{"compound": "AlSb", "space_group": "#187", "experiment": "AlSb (F-43m): volume 28.86 Å³/atom (diffraction)", "method": "GGA-PBE", "mean atomic volume [Å³ per atom]": 23}
{"compound": "LaScY2O6", "space_group": "#156", "method": "SevenNet-l3i5 (machine-learned potential)", "mean atomic volume [Å³ per atom]": 14}
{"compound": "SrPbTi2O6", "space_group": "#121", "system": "+2% uniaxial strain along [001]", "method": "SevenNet-l3i5+D3(BJ) (machine-learned potential)", "mean atomic volume [Å³ per atom]": 12}
{"compound": "MgAl", "space_group": "#123", "method": "r²SCAN", "mean atomic volume [Å³ per atom]": 19}
{"compound": "Ni3Au2Cd3", "space_group": "#47", "system": "-0.8% biaxial strain in the (001) plane", "method": "PET-OMAD-S (machine-learned potential)", "mean atomic volume [Å³ per atom]": 15}
{"compound": "CsNdTi2O6", "space_group": "P4/mmm", "method": "MACE-MPA-0 (machine-learned potential)", "mean atomic volume [Å³ per atom]": 13}
{"compound": "InGaPAs", "space_group": "#6", "system": "+2.4% biaxial strain in the (100) plane", "method": "optB88-vdW", "mean atomic volume [Å³ per atom]": 26}
{"compound": "ScSnSe2I", "space_group": "#119", "system": "+2% uniaxial strain along [001]", "method": "GGA-PBE", "mean atomic volume [Å³ per atom]": 34}
{"compound": "MgPdF4", "space_group": "#65", "method": "GGA-PBEsol", "mean atomic volume [Å³ per atom]": 12}
{"compound": "ordered Zr0.25Ti0.75N", "space_group": "#12", "system": "+2% biaxial strain in the (010) plane", "method": "MACE-MPA-0 (machine-learned potential)", "mean atomic volume [Å³ per atom]": 11}
{"compound": "SrCaTi2O6", "space_group": "I-42m", "method": "SevenNet-l3i5 (machine-learned potential)", "mean atomic volume [Å³ per atom]": 12}
{"compound": "MgZnSSe", "space_group": "#156", "method": "r²SCAN", "mean atomic volume [Å³ per atom]": 23}
{"compound": "AuCl", "space_group": "#186", "method": "MACE-MPA-0+D3(BJ) (machine-learned potential)", "mean atomic volume [Å³ per atom]": 23}
{"compound": "Pb2AlNbO6", "space_group": "P4/mmm", "method": "AM05", "mean atomic volume [Å³ per atom]": 12}
{"compound": "rutile MnF2", "experiment": "volume 13.11 Å³/atom (diffraction)", "method": "GGA-PBEsol", "mean atomic volume [Å³ per atom]": 13}
{"compound": "ordered Ta0.5Nb0.5N", "space_group": "#187", "method": "MACE-MPA-0 (machine-learned potential)", "mean atomic volume [Å³ per atom]": 11}
{"compound": "In2GaAl3N6", "space_group": "#8", "system": "-2.4% biaxial strain in the (001) plane", "method": "GGA-PBE", "mean atomic volume [Å³ per atom]": 12}
{"compound": "CdHg2Se3", "space_group": "#156", "method": "GGA-PBEsol", "mean atomic volume [Å³ per atom]": 29}
{"compound": "hcp Ni", "experiment": "Ni (Fm-3m): volume 10.94 Å³/atom (diffraction)", "method": "GGA-PBEsol", "mean atomic volume [Å³ per atom]": 10}
{"compound": "epsilon-W2C", "system": "+1.2% biaxial strain in the (10-10) plane", "method": "PET-OMat-S (machine-learned potential)", "mean atomic volume [Å³ per atom]": 13}
{"compound": "Nb3W2Mo2", "space_group": "Fmm2", "system": "+0.75% biaxial strain in the (001) plane", "method": "r²SCAN", "mean atomic volume [Å³ per atom]": 17}
{"compound": "ZB InP", "experiment": "volume 25.03 Å³/atom (diffraction)", "method": "PBE+D3(BJ)", "mean atomic volume [Å³ per atom]": 25}
{"compound": "InGaAl2O6", "space_group": "#8", "method": "MACE-MPA-0 (machine-learned potential)", "mean atomic volume [Å³ per atom]": 11}
{"compound": "ordered Sn0.2Ge0.2Si0.6", "space_group": "#160", "system": "+1% biaxial strain in the (0001) plane", "method": "GGA-PBE", "mean atomic volume [Å³ per atom]": 24}
{"compound": "GaAl5As6", "space_group": "#25", "method": "PET-OMAD-S (machine-learned potential)", "mean atomic volume [Å³ per atom]": 23}
{"compound": "ordered Ge0.5Si2.5N4", "space_group": "#82", "system": "+2% biaxial strain in the (001) plane", "method": "GGA-PBEsol", "mean atomic volume [Å³ per atom]": 10}
{"compound": "K2MnPI", "space_group": "#46", "system": "spins ferromagnetic", "method": "GGA-PBE", "mean atomic volume [Å³ per atom]": 34}
{"compound": "ordered Ge0.125Si0.875", "space_group": "#121", "system": "-1% biaxial strain in the (001) plane", "method": "GFN1-xTB (tight binding)", "mean atomic volume [Å³ per atom]": 22}
{"compound": "Li2GeO3", "space_group": "#36", "system": "-0.8% biaxial strain in the (001) plane", "experiment": "unstrained Li2GeO3 (Cmc21): volume 10.66 Å³/atom (diffraction)", "method": "PET-MAD-S 1.6 (machine-learned potential)", "mean atomic volume [Å³ per atom]": 10}
{"compound": "ordered Ga0.5Al0.5P", "space_group": "#115", "system": "-1% biaxial strain in the (001) plane", "method": "SevenNet-l3i5 (machine-learned potential)", "mean atomic volume [Å³ per atom]": 21}
{"compound": "Cs2AuBiBr6", "space_group": "P4/mmm", "method": "GGA-PBE", "mean atomic volume [Å³ per atom]": 39}
{"compound": "SnZnTe2", "space_group": "#186", "method": "GGA-PBE", "mean atomic volume [Å³ per atom]": 37}